Calculated properties

Calculations on monoclinic Al6 As1 P4 Sb1 (space group #8) with rVV10 (remark: doubtful) yield a harmonic mean of the directional hole effective masses of 0.467 m₀.
With DFT (PBEsol), we obtain for colquiriite LiCaAlF₆ (-1.5% equibiaxial strain in (0001)) (remark: doubtful) a harmonic mean of the directional hole effective masses of 8.486 m₀.
Calculations on cubic In2 O7 Si2 (space group #227) (using the In₂Ge₂O₇ cell parameters) with r2SCAN meta-GGA yield a harmonic mean of the directional hole effective masses of 1.788 m₀.
With DFT-LDA, we obtain for 2H-SiC (space group #186) a harmonic mean of the directional hole effective masses of 0.807 m₀. As measured, SiC (alpha, wurtzite, P63mc) has a hole mass of 1 m_e (300 K).
With DFT (PBE), we obtain for tetragonal Pb₂ZrHfO₆ (lead zirconium hafnium oxide) (space group #99) (-0.5% equibiaxial strain in (001)) a harmonic mean of the directional hole effective masses of 0.613 m₀, an E_strain of 0.555 meV atom⁻¹ and a direction-averaged in-plane stress σ_ip (positive for tension) of -1.075 GPa.
With DFT (PBE), we obtain for trigonal C6 Si5 Sn1 (space group #156) a harmonic mean of the directional hole effective masses of 0.616 m₀, a Hill-averaged shear modulus G_H of 155.4 GPa, a Young's modulus E in the Hill approximation of 367.0 GPa, a C11 of 417.8 GPa and a C12 of 94.99 GPa.
Calculations on a sheet of MoS2 with GLLB-SC (remark: doubtful) yield a harmonic mean of the directional hole effective masses of 2.440 m₀.
Calculations on K2PO3F (space group Pnma) with DFT (PBEsol) (remark: doubtful) yield a harmonic mean of the directional hole effective masses of 3.554 m₀.
With DFT-LDA, we obtain for tetragonal Ba₂TiSnO₆ (barium titanium tin oxide) (space group #123) (remark: doubtful) a harmonic mean of the directional hole effective masses of 1.124 m₀.
Calculations on WS2 (space group P63/mmc) (+1.2% biaxial strain in the (0001) plane) with DFT-LDA yield a harmonic mean of the directional hole effective masses of 0.591 m₀. When WS2 (single layer, P63/mmc) is measured, the hole mass is 0.39 m_e (monolayer, film, 300 K, parabolic fit of ARPES bands).
With r2SCAN meta-GGA, we obtain for rhombohedral Ba2 La1 O6 Sb1 (space group #148) (remark: doubtful) a harmonic mean of the directional hole effective masses of 7.073 m₀.
With DFT (PBEsol), we obtain for Ag2CO3 (space group C2/m) (remark: doubtful: the gap is so narrow that the bands may be inverted) a harmonic mean of the directional hole effective masses of 1.347 m₀.
Calculations on Cs2AgInCl6 double perovskite (space group Fm-3m) (+2% uniaxial strain along [111]) with mBJ (remark: doubtful) yield a harmonic mean of the directional hole effective masses of 0.952 m₀.
Calculations on hexagonal Cd₂In₂O₅ (cadmium indium oxide) (space group #194) (using the Zn₂In₂O₅ cell parameters) with DFT (PBE) yield a harmonic mean of the directional hole effective masses of 1.845 m₀.
With DFT (PBE), we obtain for monoclinic Hf1 O8 Si2 Sn1 (space group #3) (+2% equibiaxial strain in (010)) (remark: doubtful) a harmonic mean of the directional hole effective masses of 3.369 m₀.
Calculations on rhombohedral SrAl₂TiO₆ (strontium aluminum titanium oxide) (space group #155) with r2SCAN meta-GGA yield a harmonic mean of the directional hole effective masses of 1.338 m₀.
Calculations on LiBiO3 (space group R-3c) with r2SCAN meta-GGA (remark: doubtful) yield a harmonic mean of the directional hole effective masses of 2.456 m₀.
Calculations on Ga5YN6 (space group P3m1) with DFT-LDA yield a harmonic mean of the directional hole effective masses of 0.620 m₀.
With DFT (PBEsol), we obtain for orthorhombic Li₂CrO₄ (lithium chromium oxide) (space group #63) a harmonic mean of the directional hole effective masses of 1.926 m₀, a Hill-averaged shear modulus G_H of 26.76 GPa, a Young's modulus E in the Hill approximation of 69.06 GPa, a Poisson's ratio ν_H in the Hill approximation of 0.290 and a longitudinal wave speed c_L in a polycrystal of 5.593 km/s.
Calculations on trigonal Ga1 In3 S2 Se2 (space group #156) (-2.4% equibiaxial strain in (0001)) with DFT-LDA yield a harmonic mean of the directional hole effective masses of 0.271 m₀.
Calculations on cristobalite-type BPO₄ with MS2 (remark: doubtful) yield a harmonic mean of the directional hole effective masses of 3.762 m₀.
Calculations on GaAlSb2 (space group P3m1) (-0.75% uniaxial strain along [11-20]) with DFT (PBEsol) (remark: doubtful: the gap is so narrow that the bands may be inverted) yield a harmonic mean of the directional hole effective masses of 0.082 m₀.
Calculations on rhombohedral ScInBi₂O₆ (scandium indium bismuth oxide) (space group #146) (shear strain of +6.75% between the [0001] and [11-20] directions) with DFT-LDA (remark: doubtful) yield a harmonic mean of the directional hole effective masses of 3.220 m₀.
Calculations on Sr2InVO6 (space group Fm-3m) (+1.5% shear strain between [110] and [001]) with DFT (PBEsol) yield a harmonic mean of the directional hole effective masses of 1.171 m₀, an E_strain of 0.577 meV atom⁻¹ and a shear stress of 0.971 GPa.